DFT results

Calculations on TiNbN2 [P4/mmm] (-1% uniaxial strain along [100]) with GGA-PBE yield a volume per atom of 10.2 Å³/atom.

Calculations on GeSb₂Se₄ [R3̄m] with rev-vdW-DF2 yield a volume per atom of 24.5 Å³/atom.

Calculations on the cesium lithium indium bromide Cs₂LiInBr₆ [Fm3̄m] (at 1.5 GPa) with SevenNet-l3i5 (machine-learned potential) yield a volume per atom of 31.8 Å³/atom.

With rigid-ion Morse (force field), we obtain for the barium strontium titanium oxide Ba₂SrTi₃O₉ [Amm2] (-0.75% uniaxial strain along [100]) (remark: doubtful) a volume per atom of 12.5 Å³/atom.

Calculations on MgCoTi4O8 [F-43m] with MACE-MPA-0 (machine-learned potential) yield a volume per atom of 11.2 Å³/atom.

Calculations on HfTe2 [P-3m1] with PBE+D3(BJ) yield a volume per atom of 28.6 Å³/atom.

As measured, Tc (P63/mmc) has a volume of 14.30 Å³/atom (diffraction). With GGA-PBE, we obtain for hcp Tc [P6₃/mmc] a volume per atom of 14.4 Å³/atom.

With r2SCAN+rVV10, we obtain for the Ta-Mo-Rh-Co compound TaMoRhCo [Pmmm] (at 7.5 GPa) a volume per atom of 13.8 Å³/atom.

Measurements on BaSnO3 (Pm-3m) find a volume of 13.87 Å³/atom (diffraction). With WC, we obtain for cubic BaSnO₃ a volume per atom of 14.3 Å³/atom.

When ZnGeN2 (Pna21) at ambient pressure is measured, the volume is 11.40 Å³/atom (diffraction). Calculations on ZnGeN2 [Ima2] (at 10 GPa) with GGA-PBEsol yield a volume per atom of 11.6 Å³/atom.

Calculations on TaVN2 [P-6] (+1.5% uniaxial strain along [1-100]) with PET-OMAD-S (machine-learned potential) yield a volume per atom of 10.2 Å³/atom.

Calculations on the tantalum tungsten nitride Ta₂WN₃ [R32] with rev-vdW-DF2 yield a volume per atom of 10.6 Å³/atom.